Computed values

Formula; Symmetry; System; Theory; Remark; Result; observed
nickel disilicide; Fm-3m; -; vdW-DF-cx; -; elastic tensor component C44 68.93 GPa; -
Hg4SeTe3; P-43m; -; Stillinger-Weber (force field); -; V/N 32 Å³/atom; -
In4PSb3; Cm; -; PET-MAD-S 1.6 (machine-learned potential); -; B0 47 GPa; -
LiNbO3-type ZnTiO3; R3c; -; PBEsol; -; ΔE relative to C2/m -70.60 meV/atom; -
CaGa5; F-43m; -; MACE-MPA-0 (machine-learned potential); -; enthalpy of formation -0.2 eV/atom; -
MgN2; I4/mmm; -; r2SCAN; -; lowest Γ-point phonon frequency excluding acoustic modes (imaginary reported as negative) 183.3 cm-1; -
In2PSb; P-4m2; -; PET-MAD-S 1.6 (machine-learned potential); -; "arithmetic mean of the Voigt and Reuss shear moduli 25.01 GPa; Hill-averaged Young's modulus 64.79 GPa; elastic tensor component C11 92.02 GPa; elastic tensor component C12 24.56 GPa; elastic tensor component C13 41.95 GPa; elastic tensor component C33 74.31 GPa"; -
tin telluride; Pnma; -; rev-vdW-DF2; -; V/N 32 Å³/atom; SnTe (Fm-3m): volume 31.11 Å³/atom (diffraction)
titanium disulfide; P-3m1; ε_biax = +3% in the (0001) plane; PBE+D3(BJ); without LO-TO splitting; highest phonon wavenumber at q = 0 (without LO–TO splitting) 354 cm-1; -
MgZn4S5; I-4; -; PBEsol; -; effective mass of electrons 0.19 mₑ; -
Ti; Im-3m; -; r2SCAN; -; "DOS near EF (about ±0.2 eV) 2.218 states/eV per atom; average vF 2.951 10⁵ m/s"; -
Sn2GeSe6; P-31m; ε_biax = +1.2% in the (0001) plane; GW (G0W0 from PBE); -; calculated band gap 0.8 eV; -
ScGaAlN3; I4mm; biaxially strained by -3% in the (001) plane, cell otherwise fixed; PBEsol; without LO-TO splitting; highest phonon wavenumber at q = 0 (without LO–TO splitting) 729 cm-1; -
TaNbC2; R-3m; -; PBE; -; "DOS near EF (about ±0.2 eV) 0.337 states/eV per atom; average vF 7.640 10⁵ m/s"; -
TiWPtAl; P4mm; -; PBEsol; doubtful; "⟨ρλ⟩ (orientational average) 10.65 10⁻¹⁶ Ω m²; out-of-plane (c-axis) ρλ product 24.29 10⁻¹⁶ Ω m²"; -
matlockite-type BaFCl; P4/nmm; -; PBEsol; -; "lowest Γ-point phonon frequency excluding acoustic modes (imaginary reported as negative) 80.22 cm-1; ε∞ (isotropic average) 3.056; static refractive index n(0) averaged over directions 1.748; birefringence n∥ − n⊥ relative to the optic axis -0.012"; refractive index 1.64 (tetragonal, single value)